* Cu2ZnSiSe4 (space group I-4): r2SCAN cell volume per atom 21.1 Å³ per atom
* rhombohedral Cu₃K₃P₂ (space group R3̄m, #166): r²SCAN+rVV10 cell volume per atom 22.6 Å³ per atom; vs measured: volume 23.53 Å³/atom (diffraction)
* orthorhombic Be₃Ni (space group Immm, #71): r2SCAN cell volume per atom 8.3 Å³ per atom
* monoclinic IrBaO₃ (space group C2/m, #12): r2SCAN cell volume per atom 14.0 Å³ per atom; vs measured: IrBaO3 (Pm-3m): volume 13.79 Å³/atom (diffraction)
* KTlZnSiTe4 (space group I222): HSE06 cell volume per atom 31.8 Å³ per atom
* monoclinic Pd₇Se₂ (space group P2₁/c, #14): r2SCAN cell volume per atom 15.8 Å³ per atom; vs measured: volume 15.45 Å³/atom (diffraction)
* trigonal Nb₃As₂Te₂ (space group P3̄m1, #164): r²SCAN+rVV10 cell volume per atom 21.6 Å³ per atom
* LaLuTe2 (space group R-3m): r²SCAN+rVV10 cell volume per atom 30.3 Å³ per atom